Within MACE-MPA-0 (machine-learned potential), BiInTe$_{2}$ [C2/m] is found to have an elastic Debye temperature of 103.9 K.

Within PET-OMAD-S (machine-learned potential), B$_{3}$P$_{2}$Bi [P3m1] is found to have an elastic constant C44 of 84.07 GPa, a Poisson's ratio (Hill average) of 0.211, a longitudinal speed of sound in a polycrystal of 6.529 km/s, a transverse speed of sound in a polycrystal of 3.952 km/s and an elastic Debye temperature of 537.3 K.

Within HSE12s+SOC, W$_{4}$Ta [P$\bar{1}$] is found to have a volume of 16 Å³/atom.

As measured, Y2C (R-3m) has a volume of 22.71 Å³/atom (diffraction). Y2C electride [R-3m] was studied in optB88-vdW, where its volume equals 23 Å³/atom.

Ga$_{3}$Cu$_{2}$Ta [P4/mmm] was studied in GGA-PBEsol, where its energy of formation equals -0.1 eV/atom.

AlGa$_{2}$InO$_{6}$ [R$\bar{3}$] was studied in DSH, where its calculated smallest direct gap equals 6.097 eV.

Within GGA-PBEsol, Fe$_{2}$TlNaSe$_{4}$ [C2] (lattice fixed to that of NaTlFe$_{2}$S$_{4}$) is found to have a lowest optical phonon at the zone centre (negative if imaginary) of 35.46 cm⁻¹.

Se$_{2}$O [C2] was studied in rVV10 (remark: doubtful: it relaxed to a cell whose proportions differ from the given one's by over 8%), where its volume equals 20 Å³/atom.

Within SG4, Pd$_{2}$WTi$_{3}$ [Cmmm] is found to have a density of states within about 0.2 eV of the Fermi level of 0.942 states/eV per atom.

Within r²SCAN, NiCo$_{3}$Rh$_{2}$ [C2/m] (uniaxial ε_[001] = +2%, ε$_{⊥}$ = 0) is found to have a lowest optical phonon at the zone centre (negative if imaginary) of 112.6 cm⁻¹.

Within r²SCAN, SnTeSe [Pmn21] is found to have a density of 5.645 g/cm³, a mean distance to the nearest neighbour of 2.705 Å, a lattice constant a of 4.385 Å, a lattice constant b of 6.429 Å, a lattice constant c of 6.789 Å and a mean distance from the Sn site to its 6 nearest neighbours of 3.079 Å.

Within GGA-PBEsol, SnCr$_{2}$MgO$_{6}$ [R3] (lattice fixed to that of MnCr$_{2}$SnO$_{6}$) is found to have a largest spin moment on one atom of 2.548 μB.

Within HSE, Zn$_{4}$SiGeO$_{8}$ [F$\bar{4}$3m] is found to have a calculated band gap of 3.9 eV.

Within HSE, Ti2PtAu [P4/mmm] is found to have a density of states within about 0.2 eV of the Fermi level of 0.802 states/eV per atom and a mean Fermi velocity of 4.823 10⁵ m/s.

Be$_{4}$Na$_{4}$AsP$_{3}$ [Imm2] was studied in HSE, where its hole mass (harmonic mean over directions) equals 0.386 m_e, its shear modulus (Hill average) equals 40.22 GPa, its Young's modulus (Hill average) equals 96.20 GPa, its highest zone-centre vibration of the computed cell equals 677.7 cm⁻¹, its energy of mixing from NaBeP and NaBeAs in the P63/mmc structure equals 3.560 meV/atom and its Poisson's ratio (Hill average) equals 0.196.

MgNaBN$_{2}$ [I$\bar{4}$m2] was studied in EV93 (remark: doubtful), where its hole mass (harmonic mean over directions) equals 1.543 m_e.

Within mBEEF, HfMoS3Te [P3m1] is found to have a density of states within about 0.2 eV of the Fermi level of 0.538 states/eV per atom.

YHBrI [P6$_{3}$mc] (P = 1 GPa) was studied in r2SCAN+rVV10, where its volume equals 23 Å³/atom.

Ga$_{2}$InAlSb$_{3}$As [Cm] was studied in MACE-MPA-0 (machine-learned potential), where its bulk modulus equals 48 GPa.

Within HSE12, Mn$_{7}$Co [Fm$\bar{3}$m] (remark: doubtful; without LO-TO splitting) is found to have a top optical phonon of 248 cm-1.

Within DFT-LDA, Al$_{2}$ZrSi [I4/mmm] (remark: without LO-TO splitting) is found to have a top optical phonon of 340 cm-1.

Within B3PW91, Mg3Hg3S4Se2 [P3m1] is found to have a calculated band gap of 1.2 eV.

Al$_{6}$IrLa [P4/mmm] was studied in DFT-LDA, where its density of states within about 0.2 eV of the Fermi level equals 0.353 states/eV per atom.

CuCdZr [P$\bar{6}$m2] was studied in GGA-PBEsol, where its resistivity times mean free path, ρλ (mean over directions) equals 13.05 10⁻¹⁶ Ω m², its resistivity times mean free path, ρλ (in the basal plane) equals 33.03 10⁻¹⁶ Ω m², its resistivity times mean free path, ρλ (along c) equals 5.906 10⁻¹⁶ Ω m², its Poisson's ratio (Hill average) equals 0.323, its longitudinal speed of sound in a polycrystal equals 4.510 km/s and its transverse speed of sound in a polycrystal equals 2.304 km/s.

Within HSE, CsTl2NbTe4 [I-42m] is found to have a calculated band gap of 2.2 eV.

ordered Si$_{0.5}$Sn$_{0.5}$ [P$\bar{4}$m2] was studied in PBEsol+SOC, where its calculated band gap equals 0.0 eV.

Within GGA-PBEsol, SrNiF6 [R-3m] (at 8 GPa) (remark: without LO-TO splitting) is found to have a top optical phonon of 657 cm-1.

Measurements on MgSiN2 (Pna21) find a bulk modulus of 184 GPa (powder). MgSiN$_{2}$ [P3m1] was studied in GGA-PBEsol, where its bulk modulus equals 159 GPa.

rhombohedral Sb [R-3m] (+0.5% biaxial strain in the (11-20) plane) was studied in HSE, where its lowest optical phonon at the zone centre (negative if imaginary) equals 128.5 cm⁻¹.

Within mBEEF, ScLiSTe [P3m1] (remark: doubtful: the cell isn't fully relaxed) is found to have a mean electron mass of 1.36 m_e.

InLaSe$_{2}$ [P2$_{1}$] was studied in HSE, where its lowest optical phonon at the zone centre (negative if imaginary) equals 24.89 cm⁻¹.

Within GGA-PBEsol, Cu$_{2}$GeSe$_{3}$ [P31m] is found to have a density of states within about 0.4 eV of the Fermi level of 0.459 states/eV per atom and an energy relative to the Imm2 structure of 69.63 meV/atom.